Simulation summary

Crystal	Symmetry	Case	Theory	Remark	Result	observed
ZnMnO2	P-6m2, No. 187	-	vdW-DF-cx	not the ground state	average volume per atom 12.0 Å³/atom	-
ordered Sn0.125Si0.875C	Cm, No. 8	-3% [001] uniaxial strain	PET-OMat-S (machine-learned potential)	-	average volume per atom 10.9 Å³/atom	-
ordered InP0.125As0.875	I-42m, No. 121	-	GFN1-xTB (tight binding)	-	average volume per atom 27.9 Å³/atom	-
K2TaNbO6	Fm-3m	-	HSE06@PBE	-	calculated lowest direct bandgap 3.610 eV	-
HfN	P6_3/mmc, No. 194	(0001) plane strained biaxially by +0.5%	PW91	-	calculated band gap Eg 0.00 eV	unstrained HfN (Fm-3m): band gap = 0 eV (a metal, no gap)
ordered GaTe0.5Se0.5	P-6m2, No. 187	(0001) plane strained biaxially by -2.4%	DFT (LDA)	-	calculated lowest direct bandgap 0.419 eV	GaTe0.5Se0.5 (alloy, monoclinic, C2/m): band gap = 1.8 eV (nanostructure, photoluminescence)
BeHg2	Amm2	-	PET-MAD-S 1.6 (machine-learned potential)	without LO-TO splitting	highest phonon wavenumber at q = 0 (without LO–TO splitting) 404 cm-1	-
cubic perovskite TiEuO3	-	(001) plane strained biaxially by +1.5%	SevenNet-l3i5 (machine-learned potential)	-	average volume per atom 12.4 Å³/atom	unstrained TiEuO3 (Pm-3m): volume = 11.91 Å³/atom (diffraction)